DFT results

1. Bi3SbTe6 (Pm): PBE+D3(BJ) volume 33.2 Å³ per atom
2. norsethite BaC2MgO6 (R-3c, #167), at a pressure of 8 GPa: DFT-PBE volume 11.4 Å³ per atom [measured: BaC2MgO6 (R32) at ambient pressure: volume 12.19 Å³/atom (diffraction)]
3. AsGa3P2 (P3m1, #156), +0.75% uniaxial strain parallel to [0001]: DFT (LDA) volume 20.5 Å³ per atom
4. Sn3CGe2 (I-4m2), +2.25% biaxial strain in the (001) plane: DFT-PBE volume 25.5 Å³ per atom
5. CNbSSc (R3m, #160), -2.4% uniaxial strain parallel to [0001]: DFT-PBEsol volume 13.7 Å³ per atom
6. ordered GaTe0.5S0.5 (Fmmm, #69), at a pressure of 1.5 GPa: PET-OMAD-S (machine-learned potential) volume 22.6 Å³ per atom
7. ClLiPY (R3m, #160), (0001) biaxial strain, ε = +0.75%: PBE+D3(BJ) volume 21.4 Å³ per atom
8. Al2As2GaP (Imm2, #44): GFN1-xTB (tight binding) volume 22.1 Å³ per atom
9. ordered Sn0.5Ge0.5 (R-3m, #166), (11-20) biaxial strain, ε = -3%: DFT-PBEsol volume 27.9 Å³ per atom
10. chalcopyrite AgGaTe2: DFT (LDA) volume 28.7 Å³ per atom [measured: volume 29.51 Å³/atom (diffraction)]
11. ordered GaP0.25As0.75 (Pm, #6), at a pressure of 0.5 GPa: PET-OMAD-S+D3(BJ) (machine-learned potential) volume 21.2 Å³ per atom
12. HfPtSi (Pnma, #62): DFT (r2SCAN) volume 16.0 Å³ per atom [measured: volume 15.91 Å³/atom (diffraction)]
13. beta-Li3O4P, +2.4% uniaxial strain parallel to [001]: DFT-PBE volume 10.1 Å³ per atom [measured: unstrained Li3O4P (Pmn21): volume 9.72 Å³/atom (diffraction)]
14. SnTe (Cmcm, #63): rev-vdW-DF2 volume 31.8 Å³ per atom [measured: SnTe (Fm-3m): volume 31.45 Å³/atom (diffraction)]
15. ordered In0.5Ga0.5Se (R3m, #160): SevenNet-l3i5+D3(BJ) (machine-learned potential) volume 26.9 Å³ per atom
16. MoN6Ta2W3 (Amm2, #38), +1.5% uniaxial strain parallel to [010]: PET-MAD-S 1.6 (machine-learned potential) volume 10.4 Å³ per atom